{"compound": "FeNbF6", "space_group": "Fm-3m, no. 225", "system": "4.5 GPa", "method": "PET-OMat-S (machine-learned potential)", "volume per atom [Å3/atom]": 16.1, "experimental value": "FeNbF6 (R-3) at ambient pressure: volume = 14.92 Å³/atom (diffraction)"}
{"compound": "KMg4PAs2", "space_group": "P4/mmm, no. 123", "method": "TASK", "theoretical lowest direct bandgap [eV]": 2.314}
{"compound": "Ge3Cl2Br4", "space_group": "P-3m1, no. 164", "system": "(0001) in-plane biaxial strain of +3.6%, no out-of-plane cell relaxation", "method": "r2SCAN+rVV10", "direction-averaged hole mass mh (harmonic mean) [m0]": 1.524, "E_strained − E_unstrained [meV/atom]": 12.32, "mean biaxial stress (tension positive) [GPa]": 1.946}
{"compound": "BaNiPb2", "space_group": "Cmcm, no. 63", "system": "+0.5% strain applied along the [100] axis", "method": "hybrid DFT (HSE06)", "density of electronic states g(E) within roughly 0.2 eV on either side of the Fermi level [states/eV per atom]": 0.513, "E_strained − E_unstrained [meV/atom]": 0.138, "uniaxial stress σ (positive in tension) [GPa]": 0.261}
{"compound": "GeO2", "space_group": "C2/m, no. 12", "method": "DFT-PBEsol", "theoretical Eg [eV]": 3.53, "experimental value": "GeO2 (rutile, P42/mnm): band gap = 4.68 eV (10 K, optical absorption)"}
{"compound": "Ru4Cu", "space_group": "I4/m", "method": "LDA (VWN)", "density of electronic states g(E) within roughly 0.2 eV on either side of the Fermi level [states/eV per atom]": 1.274}
{"compound": "Ti3SnC", "space_group": "Pm-3m, no. 221", "method": "DFT (LDA)", "volume per atom [Å3/atom]": 14.5}
{"compound": "Li2Ti7Nb6O30", "space_group": "P3, no. 143", "system": "-4.5% axial strain along [1-100] at fixed cross-section", "method": "DFT (r2SCAN)", "E_strained − E_unstrained [meV/atom]": 14.93, "uniaxial stress σ (positive in tension) [GPa]": -9.279}
{"compound": "LN-type ZnSnO3", "method": "SevenNet-0 (machine-learned potential)", "bulk modulus [GPa]": 169}
{"compound": "ordered Zn0.5Cd0.5S0.75Se0.25", "space_group": "Pmm2, no. 25", "method": "DFT (r2SCAN)", "theoretical Eg [eV]": 1.71}
{"compound": "TiMnTe4", "space_group": "C2/m", "system": "-0.8% biaxial strain in the (100) plane", "method": "PBEsol+DMFT", "largest screened d-shell local moment in the paramagnetic phase [Bohr magnetons]": 3.359, "maximum equal-time d-shell moment [Bohr magnetons]": 3.549}
{"compound": "FeRh4Si2", "space_group": "R-3m, no. 166", "method": "OFR2", "volume per atom [Å3/atom]": 13.5}
{"compound": "Zn2InAs2", "space_group": "I4/mmm, no. 139", "method": "DFT (LDA)", "volume per atom [Å3/atom]": 19.9}
{"compound": "VSnS2Se2", "space_group": "C2/m, no. 12", "method": "rev-vdW-DF2", "net spin moment [Bohr magnetons per atom]": 0.09}
{"compound": "wurtzite-derived BeSiN2", "system": "biaxially strained by -1.5% in the (010) plane", "method": "DD-r2SCANH", "theoretical lowest direct bandgap [eV]": 7.653}
{"compound": "CaRhFeAsP", "space_group": "Imm2, no. 44", "system": "sheared by +1.5% between the [010] and [001] axes", "method": "PET-OMat-S (machine-learned potential)", "E_strained − E_unstrained [meV/atom]": 0.482, "shear stress [GPa]": 0.615}